Simulation summary

strontium bismuth oxide SrBi2O6 [P-31m, no. 162], (0001) surface by r2SCAN+rVV10 -> ionization potential 5.61 eV
AlAsO3 [R-3, no. 148], temperature: 300 by Boltzmann equation in the hybrid HSE06+D3 -> mean lattice thermal conductivity at 300 K by the Boltzmann equation in HSE06 37.41 W/(m K), mean width of the phonons, as a share of their frequency, at 300 K by the Boltzmann equation in HSE06 0.84 %, share of the lattice thermal conductivity that is tunnelling between modes at 300 K by the Boltzmann equation in HSE06 0.85 %
Fe4CoSiB2 [I4/mcm, no. 140] by r2SCAN -> largest atomic moment 2.27 μB, magnetisation 1.52 T, size of the spin polarisation at Fermi level 54 %, lead of parallel spins over the best other order 24 meV per magnetic atom [expt.: Fe4CoSiB2 (alloy, tetragonal Cr5B3 type, I4/mcm): saturation moment per atom = 0.905 μB (5 K, SQUID magnetometry)]
chalcopyrite MgSnAs2 by evGW0 from r2SCAN -> least direct gap by evGW0 1.50 eV
MgHg2Se3 [Cc] by r2SCANh -> calculated least direct gap 1.06 eV, calculated band gap with spin-orbit coupling 0.96 eV, density 6.51 g/cm³, energy above competing phases 11 meV/atom
La5SiTe4 [I4/m, no. 87] by r2SCAN -> density 6.08 g/cm³, energy above competing phases 9 meV/atom, cohesive energy 5.03 eV/atom, states at Fermi level 0.56 per eV per atom
zirconium indium carbide Zr4InC2 [Cmcm, no. 63] by r2SCAN, at 300 K with vibrations -> volume at 300 K with vibrations by r2SCAN 17.56 Å³ per atom
indium tin sulfide In10SnS14 [Pm, no. 6] by HSE06 -> calculated least direct gap 1.85 eV
palladium aluminum silicide PdAl4Si [R-3m, no. 166] by r2SCAN -> calculated band gap 0.00 eV
Cu2ZnSiTeS3 [P1] by r2SCAN -> formation energy -0.53 eV/atom
strontium yttrium aluminum oxide Sr6Y2Al4O15 [C2, no. 5] by HSE06 -> calculated band gap 5.73 eV
Hf2Al intermetallic [I4/mcm, no. 140] by r2SCAN -> density 10.50 g/cm³, energy above competing phases 37 meV/atom, cohesive energy 5.75 eV/atom, states at Fermi level 0.87 per eV per atom [expt.: density = 10.283 g/cm³ (X-ray)]
corundum-type Ti2O3 [R-3c] by r2SCAN -> shear modulus 96 GPa, Young's modulus 254 GPa [expt.: shear modulus = 94.5 GPa]
manganese titanium sulfide MnTi2S6 [P-3m1, no. 164] by r2SCAN+rVV10 -> density 3.35 g/cm³, energy above competing phases 1 meV/atom, cohesive energy 4.80 eV/atom
strontium lanthanum telluride SrLaTe2 [R-3m, no. 166] by r2SCAN+rVV10 -> width of the hyperbolic range of photon energy 0.00 eV, chroma C* 17, lightness L* 42, redness a* 5, yellowness b* -16, least plasma energy over polarisations 3.13 eV
AgCNO [Cmcm, no. 63] by the Bethe-Salpeter equation for an X-ray absorption spectrum (on r2SCAN's bands) -> cross-section at the first peak of the C K edge by the Bethe-Salpeter equation 6.90 Mb